Simulation summary

Task: estimate the MS1 result for blue gold (AuIn₂) (-1.6% uniaxial strain along [111]).
Answer: density of states within about 0.2 eV of the Fermi level 0.324 states/eV per atom, mean Fermi velocity 11.87 10⁵ m/s, energy relative to the unstrained cell 0.004 meV/atom and uniaxial stress, positive in tension -0.788 GPa

Q: What does PBEsol give for Sc3CuZn3Si2 in P-62m?
A: The density of states within about 0.2 eV of the Fermi level is 0.284 states/eV per atom, the shear modulus (Hill average) is 75.76 GPa, the Young's modulus (Hill average) is 184.8 GPa, the elastic constant C11 is 191.8 GPa, the elastic constant C12 is 55.60 GPa and the elastic constant C13 is 75.99 GPa.

Q: What does LDA give for tetragonal CuGaSnTe₄ in I-4, #82 (on the lattice of CuAlSnTe4)?
A: The density of states within about 0.2 eV of the Fermi level is 0.069 states/eV per atom.

Q: What does PBEsol give for TaCo4Al5 in P4/mmm?
A: The density of states within about 0.2 eV of the Fermi level is 0.481 states/eV per atom, the shear modulus (Hill average) is 113.9 GPa, the Young's modulus (Hill average) is 283.7 GPa, the elastic constant C11 is 323.8 GPa, the elastic constant C12 is 111.9 GPa and the elastic constant C13 is 133.4 GPa.

Task: estimate the LDA result for rhombohedral ordered Si₀.₅Sn₀.₅ in R-3m, #166 (+1% uniaxial strain along [0001], other dimensions held).
Answer: density of states within about 0.2 eV of the Fermi level 0.232 states/eV per atom and mean Fermi velocity 4.737 10⁵ m/s

Task: estimate the MS-B86bl result for trigonal Co₂GaGe₂ in P-3m1, #164.
Answer: density of states within about 0.2 eV of the Fermi level 0.324 states/eV per atom

Q: What does PBEsol give for orthorhombic V₃B₄ in Immm, #71 (+2% uniaxial strain along [100])?
A: The density of states within about 0.2 eV of the Fermi level is 0.403 states/eV per atom, the energy relative to the unstrained cell is 6.124 meV/atom and the uniaxial stress, positive in tension is 11.67 GPa.

Task: estimate the r2SCAN result for rhombohedral Al₅P₃Bi₂ in R3m, #160 (on the lattice of Al5P3Sb2).
Answer: density of states within about 0.2 eV of the Fermi level 0.078 states/eV per atom

Task: estimate the r2SCAN+D3(BJ) result for 1T-TaTe₂ in P-3m1, #164.
Answer: density of states within about 0.2 eV of the Fermi level 0.580 states/eV per atom and mean Fermi velocity 5.152 10⁵ m/s

Q: What does WC give for tetragonal Ta₂NiAu in P4mm, #99?
A: The density of states within about 0.2 eV of the Fermi level is 0.668 states/eV per atom and the mean Fermi velocity is 2.885 10⁵ m/s.

Task: estimate the r2SCAN result for cubic YIr₄In in F-43m, #216 (on the lattice of YNi4In).
Answer: density of states within about 0.2 eV of the Fermi level 0.700 states/eV per atom, Drude plasma energy (mean over directions) 4.044 eV and resistivity times mean free path, ρλ (mean over directions) 11.13 10⁻¹⁶ Ω m²

Q: What does rSCAN give for tetragonal ordered Ta₀.₅Nb₀.₅Mo in P4/mmm, #123?
A: The density of states within about 0.2 eV of the Fermi level is 0.623 states/eV per atom and the mean Fermi velocity is 6.947 10⁵ m/s.

Q: What does AM05 give for tetragonal ZnRu₂B₂ in P4/mbm, #127 (on the lattice of MgRu2B2)?
A: The density of states within about 0.2 eV of the Fermi level is 0.394 states/eV per atom.

Task: estimate the r2SCAN result for orthorhombic NbVFe in Imma, #74 (-2.4% biaxial strain in the (010) plane).
Answer: density of states within about 0.2 eV of the Fermi level 1.014 states/eV per atom, energy relative to the unstrained cell 21.20 meV/atom and mean in-plane stress, positive in tension -10.72 GPa

Task: estimate the r2SCAN+rVV10 result for Nb5Cu in Cmmm (on the lattice of V5Cu).
Answer: density of states within about 0.2 eV of the Fermi level 0.738 states/eV per atom

Q: What does r2SCAN give for C11b Ti₂Pd (-1.5% uniaxial strain along [100])?
A: The density of states within about 0.2 eV of the Fermi level is 0.602 states/eV per atom, the mean Fermi velocity is 4.332 10⁵ m/s, the energy relative to the unstrained cell is 1.835 meV/atom and the uniaxial stress, positive in tension is -2.363 GPa.

Task: estimate the r2SCAN+rVV10 result for trigonal VTaCSe₂ in P3m1, #156.
Answer: density of states within about 0.2 eV of the Fermi level 0.221 states/eV per atom

Task: estimate the HSEsol result for Co2Zn2Ge in P-3m1 (remark: doubtful: the average over energy may be far from the value at the Fermi level itself, and can even change the other way).
Answer: density of states within about 0.2 eV of the Fermi level 0.357 states/eV per atom

Task: estimate the r2SCAN+SOC result for monoclinic ZrSeTe in C2/m, #12 (-1.6% uniaxial strain along [100]).
Answer: density of states within about 0.2 eV of the Fermi level 0.105 states/eV per atom

Q: What does vdW-DF-cx give for orthorhombic Nb₅Al in Cmmm, #65?
A: The density of states within about 0.2 eV of the Fermi level is 0.882 states/eV per atom.

Task: estimate the SOGGA result for orthorhombic Ag₂HgGeS₂Te₂ in Fmm2, #42.
Answer: density of states within about 0.2 eV of the Fermi level 0.091 states/eV per atom

Task: estimate the r2SCAN+D3(BJ) result for Zn2Ge in Fm-3m.
Answer: density of states within about 0.2 eV of the Fermi level 0.175 states/eV per atom and mean Fermi velocity 10.47 10⁵ m/s

Task: estimate the PBEsol result for Mn3Si in Pm-3m (on the lattice of Mn3Ge).
Answer: density of states within about 0.2 eV of the Fermi level 1.089 states/eV per atom, mean Fermi velocity 1.839 10⁵ m/s, spin polarisation near the Fermi level 62.52 % and largest spin moment on one atom 1.675 μB
In the lab, unstrained Mn3Si (Fm-3m) shows an ordered moment of 0.19 μB (single crystal, for Mn, single-crystal neutron diffraction).

Task: estimate the WC result for In4N2PAs in Pm.
Answer: density of states within about 0.2 eV of the Fermi level 0.157 states/eV per atom